Computed values

At the PET-OMat-S+D3(BJ) (machine-learned potential) level, Ga4Se3S (R3m) shows a G_VRH of 19.87 GPa, a Young's modulus (Voigt–Reuss–Hill average) of 49.52 GPa, a c11 of 98.25 GPa, a c12 of 26.62 GPa, a c13 of 9.98 GPa and a c33 of 38.53 GPa.
According to DFT-PBE, calcite-type GaBO3 has a G_VRH of 98.52 GPa, a Young's modulus (Voigt–Reuss–Hill average) of 250.8 GPa, a c11 of 390.6 GPa, a c12 of 148.4 GPa and a c13 of 93.57 GPa.
At the EAM (force field) level, CoAg intermetallic (Cmmm) shows a G_VRH of 43.01 GPa, a Young's modulus (Voigt–Reuss–Hill average) of 117.0 GPa, a Hill-averaged Poisson ratio of 0.360, an aggregate compressional wave velocity VP of 4.503 km s⁻¹, a transverse elastic wave velocity in the polycrystal of 2.105 km s⁻¹ and a ΘD (elastic) of 290.9 K.
According to SevenNet-l3i5 (machine-learned potential), LuSi2TaO8 (I-4m2) has a G_VRH of 97.39 GPa, a Young's modulus (Voigt–Reuss–Hill average) of 254.6 GPa, a c11 of 399.8 GPa, a c12 of 80.10 GPa, a c13 of 142.1 GPa and a c33 of 473.7 GPa.
According to MACE-MPA-0 (machine-learned potential), the zinc copper oxide ZnCuO2 (P4/mmm) has a G_VRH of 38.70 GPa, a Young's modulus (Voigt–Reuss–Hill average) of 108.4 GPa, a c11 of 261.3 GPa, a c12 of 118.6 GPa, a c13 of 169.3 GPa and a c33 of 192.2 GPa.
According to PET-MAD-S 1.6 (machine-learned potential), the magnesium tin nitride MgSnN2 (R3m) has a G_VRH of 64.17 GPa, a Young's modulus (Voigt–Reuss–Hill average) of 164.5 GPa, a c11 of 240.9 GPa, a c12 of 85.21 GPa, a c13 of 55.57 GPa and a c33 of 254.5 GPa.
At the PET-OMat-S (machine-learned potential) level, the indium gallium aluminum phosphide InGaAlP3 (P3m1) (fixed InGaAlAs3 cell) shows a G_VRH of 36.27 GPa, a Young's modulus (Voigt–Reuss–Hill average) of 82.44 GPa, a c11 of 88.47 GPa, a c12 of 14.32 GPa, a c13 of 8.90 GPa and a c33 of 99.18 GPa.
At the SevenNet-0 (machine-learned potential) level, the cadmium zinc gallium oxide CdZn2Ga2O6 (R3m) shows a G_VRH of 33.81 GPa, a Young's modulus (Voigt–Reuss–Hill average) of 94.05 GPa, a c11 of 185.7 GPa, a c12 of 131.1 GPa, a c13 of 102.1 GPa and a c33 of 255.7 GPa.
According to PET-OMat-S+D3(BJ) (machine-learned potential), the zirconium platinum germanide ZrPtGe (F-43m) has a G_VRH of 61.77 GPa, a Young's modulus (Voigt–Reuss–Hill average) of 164.8 GPa, a c11 of 227.0 GPa, a c12 of 135.3 GPa, a c44 of 75.42 GPa and a Hill-averaged Poisson ratio of 0.334.
At the PET-OMat-S (machine-learned potential) level, LaPdSb2 (P4/nmm) shows a G_VRH of 24.85 GPa, a Young's modulus (Voigt–Reuss–Hill average) of 65.72 GPa, a c11 of 102.8 GPa, a c12 of 35.79 GPa, a c13 of 46.84 GPa and a c33 of 89.58 GPa.
At the SevenNet-l3i5 (machine-learned potential) level, Li4In2PbSn intermetallic (R-3m) shows a G_VRH of 8.78 GPa, a Young's modulus (Voigt–Reuss–Hill average) of 24.00 GPa, a c11 of 42.76 GPa, a c12 of 23.71 GPa, a c13 of 22.89 GPa and a c33 of 46.23 GPa.
At the SevenNet-l3i5 (machine-learned potential) level, Ge3Si3N8 (C2) shows a G_VRH of 119.0 GPa, a Young's modulus (Voigt–Reuss–Hill average) of 300.6 GPa, a Hill-averaged Poisson ratio of 0.263, a Vickers hardness predicted by an empirical model of 17.98 GPa, an aggregate compressional wave velocity VP of 8.948 km s⁻¹ and a transverse elastic wave velocity in the polycrystal of 5.076 km s⁻¹.
According to MACE-MPA-0 (machine-learned potential), the yttrium indium aluminum oxide YInAl2O6 (P-3m1) has a G_VRH of 83.42 GPa, a Young's modulus (Voigt–Reuss–Hill average) of 215.8 GPa, a c11 of 251.8 GPa, a c12 of 121.4 GPa, a c13 of 137.5 GPa and a c33 of 276.6 GPa.
According to PET-OMAD-S+D3(BJ) (machine-learned potential), Na2O (Pn-3m) has a G_VRH of 16.82 GPa, a Young's modulus (Voigt–Reuss–Hill average) of 43.59 GPa, a c11 of 41.55 GPa, a c12 of 32.57 GPa, a c44 of 37.23 GPa and a Hill-averaged Poisson ratio of 0.296.
According to PBE+D3(BJ), Ga2SeS (R3m) has a G_VRH of 21.50 GPa, a Young's modulus (Voigt–Reuss–Hill average) of 52.90 GPa, a c11 of 102.5 GPa, a c12 of 26.05 GPa and a c13 of 11.15 GPa.
When Pt (Fm-3m) is measured, the shear modulus is 60.9 GPa (fcc, 298 K, annealed), the Young's modulus is 172 GPa (in tension), the C11 is 346.7 GPa (fcc, 298 K), the C12 is 251 GPa (cubic, single crystal, 298 K), the C44 is 77 GPa (extrapolated to 0 K) and the Poisson's ratio is 0.396. At the PET-OMat-S (machine-learned potential) level, Pt shows a G_VRH of 46.08 GPa, a Young's modulus (Voigt–Reuss–Hill average) of 130.2 GPa, a c11 of 277.2 GPa, a c12 of 237.2 GPa, a c44 of 79.71 GPa and a Hill-averaged Poisson ratio of 0.413.
Experimentally, ZnSe (F-43m) has a shear modulus of 28.9 GPa (polycrystal, ultrasonic pulse-echo overlap), a Poisson's ratio of 0.28 (polycrystal, CVD), a longitudinal speed of sound of 4.27 km/s (298 K), a transverse speed of sound of 2.46 km/s and a Debye temperature of 276 K. Experimentally, ZnSe (zincblende, F-43m) has a Young's modulus of 67 GPa. At the PET-OMAD-S+D3(BJ) (machine-learned potential) level, the zinc selenide ZnSe (P6_222) shows a G_VRH of 35.58 GPa, a Young's modulus (Voigt–Reuss–Hill average) of 92.48 GPa, a Hill-averaged Poisson ratio of 0.300, an aggregate compressional wave velocity VP of 4.489 km s⁻¹, a transverse elastic wave velocity in the polycrystal of 2.401 km s⁻¹ and a ΘD (elastic) of 297.0 K.
When Ag2Te (P21/c) is measured, the Debye temperature is 150 K (α, monoclinic, 80 K). At the PET-OMAD-S (machine-learned potential) level, beta-Ag2Te shows a G_VRH of 16.14 GPa, a Young's modulus (Voigt–Reuss–Hill average) of 44.79 GPa, a Hill-averaged Poisson ratio of 0.387, an aggregate compressional wave velocity VP of 3.179 km s⁻¹, a transverse elastic wave velocity in the polycrystal of 1.364 km s⁻¹ and a ΘD (elastic) of 164.0 K.
According to PET-OMat-S (machine-learned potential), TaNbCN (P3m1) has a G_VRH of 147.8 GPa, a Young's modulus (Voigt–Reuss–Hill average) of 381.8 GPa, a c11 of 530.8 GPa, a c12 of 194.7 GPa, a c13 of 188.7 GPa and a c33 of 545.4 GPa.
According to SevenNet-0 (machine-learned potential), In5P2Sb3 (I-4m2) has a G_VRH of 12.56 GPa, a Young's modulus (Voigt–Reuss–Hill average) of 34.14 GPa, a c11 of 55.50 GPa, a c12 of 29.47 GPa, a c13 of 33.97 GPa and a c33 of 57.16 GPa.
At the DFT-PBE level, In3AlO6 (R3) shows a G_VRH of 72.31 GPa, a Young's modulus (Voigt–Reuss–Hill average) of 189.0 GPa, a c11 of 295.8 GPa, a c12 of 140.3 GPa and a c13 of 97.89 GPa.
According to MACE-MPA-0 (machine-learned potential), Fe7Co intermetallic (P2/m) has a G_VRH of 99.48 GPa, a Young's modulus (Voigt–Reuss–Hill average) of 258.2 GPa, a Hill-averaged Poisson ratio of 0.297, an aggregate compressional wave velocity VP of 6.612 km s⁻¹, a transverse elastic wave velocity in the polycrystal of 3.550 km s⁻¹ and a ΘD (elastic) of 518.0 K.
According to DFT-r2SCAN, FeAs2 (Pnnm) has a G_VRH of 127.0 GPa, a Young's modulus (Voigt–Reuss–Hill average) of 297.3 GPa, a Hill-averaged Poisson ratio of 0.171, an aggregate compressional wave velocity VP of 6.489 km s⁻¹ and a transverse elastic wave velocity in the polycrystal of 4.090 km s⁻¹.
According to PET-OMat-S (machine-learned potential), the tungsten chromium oxide WCrO4 (Immm) (remark: doubtful: it relaxed to a cell whose proportions differ from the given one's by over 8%) has a G_VRH of 100.0 GPa, a Young's modulus (Voigt–Reuss–Hill average) of 258.2 GPa, a Hill-averaged Poisson ratio of 0.290, an aggregate compressional wave velocity VP of 6.786 km s⁻¹, a transverse elastic wave velocity in the polycrystal of 3.688 km s⁻¹ and a ΘD (elastic) of 546.2 K.